Computed values

- KBaMo$_{6}$Se$_{6}$ (P$\bar{6}$): HSE calculated bandgap energy 0.00 eV
- 6R-TaSe$_{2}$, (0001)-plane biaxial strain: -0.5%: HSE06+D3(BJ) calculated bandgap energy 0.00 eV [experimental value: unstrained TaSe2 (2H, P63/mmc): band gap 0 eV (a metal, no gap)]
- LiBi$_{2}$NbO$_{6}$ (R3), ordered R3 structure with 67% unlike-atom pairs: LDA (remark: doubtful: a label or description may not fit the structure that was computed) calculated bandgap energy 2.41 eV
- Ti$_{2}$IrRh$_{5}$ (I4/mmm): BEEF-vdW calculated bandgap energy 0.00 eV
- LiZn2GaS4 (I-42m), -1.6% biaxial strain in the (100) plane: HSE calculated bandgap energy 3.75 eV
- Nb$_{2}$CSe$_{2}$ (P$\bar{3}$m1): HSE06+D3(BJ) calculated bandgap energy 0.00 eV
- Sr$_{3}$Bi$_{2}$Se$_{6}$ (R$\bar{3}$m), +2.4% strain along the [1$\bar{1}$00] axis, no transverse cell relaxation: r2SCAN+D3(BJ) calculated bandgap energy 0.93 eV
- FeCo$_{3}$Ge (Cmcm), at p = 2 GPa: GGA-PBEsol calculated bandgap energy 0.00 eV
- CrP$_{2}$Se$_{6}$ (R3), (0001)-plane biaxial strain: +3%: LDA calculated bandgap energy 0.00 eV
- Nb$_{7}$Cu (I4/mmm), sheared by +5.4% between the [001] and [100] axes: GGA-PBEsol calculated bandgap energy 0.00 eV
- CH7N7O4 (Pc), +2.4% biaxial strain in the (001) plane: HLE16 calculated bandgap energy 2.52 eV
- C$_{7}$H$_{11}$NO$_{5}$ (P$\bar{1}$), under uniaxial strain of -2% in the [010] direction: LDA calculated bandgap energy 2.67 eV
- NiCu4 (P42/m), at 4 GPa: optB88-vdW calculated bandgap energy 0.00 eV [experimental value: Cu0.8Ni0.2 (alloy) at ambient pressure: band gap 0 eV (metallic, no gap)]
- beta-TeO$_{2}$ (Pbca), under uniaxial strain of -0.8% in the [001] direction: HSE06+D3 calculated bandgap energy 3.44 eV [experimental value: unstrained TeO2 (Pbca): optical gap 3.7 eV (optical absorption)]
- Rh$_{4}$CuZnGa$_{2}$ (P4/mmm), ordered P4/mmm structure with 100% unlike-atom pairs: SOGGA calculated bandgap energy 0.00 eV
- Pt$_{2}$Cu$_{3}$Ga$_{2}$ (R3m), under uniaxial strain of +3% in the [0001] direction: WC calculated bandgap energy 0.00 eV